Computed values

With r²SCAN, we obtain for NaLiGd2O4 [P21] a mass per unit volume of 6.08 g/cm3, a formation energy with respect to competing phases of 25 meV per atom and a cohesive energy of 5.74 eV/atom.

Calculations on K4TiRuO6 [Amm2] with r²SCAN yield a mass per unit volume of 3.44 g/cm3 and a cohesive energy of 4.62 eV/atom.

Calculations on CoMnPN3 [Cc, monoclinic] with r2SCAN+rVV10 yield a mass per unit volume of 4.94 g/cm3, a formation energy with respect to competing phases of -17 meV per atom and a cohesive energy of 4.91 eV/atom.

Calculations on AcAuTe [Pnma, orthorhombic] with r²SCAN yield a net spin moment of 0.0 μB per atom.

With r2SCAN+rVV10, we obtain for KNiAs [P4/nmm, tetragonal] a calculated energy gap of 0.0 eV.

With r²SCAN, we obtain for rubidium oxide (Rb2O) [P21/c, monoclinic] a calculated minimum vertical gap between the valence and conduction bands of 1.45 eV.

With r²SCAN, we obtain for LaPdSi [P4/nmm, tetragonal] a net spin moment of 0.0 μB per atom.

With r2SCAN+rVV10, we obtain for BaThI6 [P-31c, trigonal] a mean atomic volume of 49 Å³/atom.

Calculations on LiMoF4 [Pbcn] with r2SCAN+U yield a formation energy of -2.9 eV/atom.

Calculations on Na2Be5As4 [Imm2, orthorhombic] with PBE yield a net spin moment of 0.0 μB per atom.

With HSE06, we obtain for Lu2Zr3O9 [P1, triclinic] a calculated minimum vertical gap between the valence and conduction bands of 5.85 eV.

With r2SCAN+rVV10, we obtain for AgSrBiTe3 [Cmcm, orthorhombic] a mean atomic volume of 31 Å³/atom.

Calculations on HgBe2CrF6 [C2/m, monoclinic] with r2SCAN+U yield a net spin moment of 0.0 μB per atom.

With r²SCAN, we obtain for CaY2ZrO6 [R3] a mass per unit volume of 4.80 g/cm3, a formation energy with respect to competing phases of 35 meV per atom and a cohesive energy of 7.00 eV/atom.

With r²SCAN, we obtain for MnFeSe2 [Ibam, orthorhombic] a formation energy of -0.6 eV/atom.

Calculations on rubidium tin iodide (RbSnI3) [Pnma, orthorhombic] with r²SCAN yield a calculated minimum vertical gap between the valence and conduction bands of 1.10 eV.

With r²SCAN, we obtain for NaAgPO4 [Pccm, orthorhombic] a formation energy of -1.7 eV/atom.

With a Pourbaix diagram (r2SCAN, with tabulated energies of ions and oxides), we obtain for Pt5Cu4Sb [P-1, triclinic] an atomic fraction lost to dissolution or gas evolution at pH 1 and 0.8 V (excluding O and H) of 40 %, a PBR based on oxygen-containing solid products (pH 1, 0.8 V) of 0.3 and a ΔG_pbx (pH 1, 0.8 V) of 0.47 eV/atom.

Calculations on YPaB8 [Cmmm, orthorhombic] with r²SCAN yield a mean atomic volume of 10 Å³/atom.

Calculations on Hf4Os3Ir [Im-3m, cubic] with r²SCAN yield a mass per unit volume of 17.89 g/cm3, a formation energy with respect to competing phases of 42 meV per atom, a cohesive energy of 7.92 eV/atom and a DOS at E_F of 0.49 per eV per atom.

With PBE, we obtain for Nb4ReRu3 [Im-3m, cubic] a net spin moment of 0.0 μB per atom.

Calculations on vanadium monoxide (VO) [C2/m, monoclinic] (double counting: following, kelvin: 600) with PBEsol+DMFT at 600 K, paramagnetic yield a DMFT bandgap E_g in the PM phase of 0.0 eV, an effective mass enhancement from dynamical mean-field theory of 4.0, a linear specific-heat coefficient γ (DMFT, per f.u.) of 25.2 mJ/(mol K²), a maximum persistent local moment μ_loc (one Cartesian component, paramagnetic DMFT) of 1.7 μB and a largest equal-time local moment ⟨m_z²⟩^(1/2) from dynamical mean-field theory (DMFT) of 2.30 μB.

Calculations on YPdTl [P-62m, hexagonal] with r²SCAN yield a bulk modulus of 92 GPa.

Calculations on boron oxide (B2O3) [Fdd2, orthorhombic] (gap: HSE06, wavelength: 589, thickness: 500) with r2SCAN with independent particles and HSE06's gap, at long wavelengths yield a static refractive index in the independent-particle approximation of 1.55 and an independent-particle birefringence Δn in the long-wavelength limit of 0.139. Experiment gives B2O3 (amorphous) a refractive index of 1.48 (glass). Experiment gives B2O3 (hexagonal, P3121) a size of the birefringence of 0.033.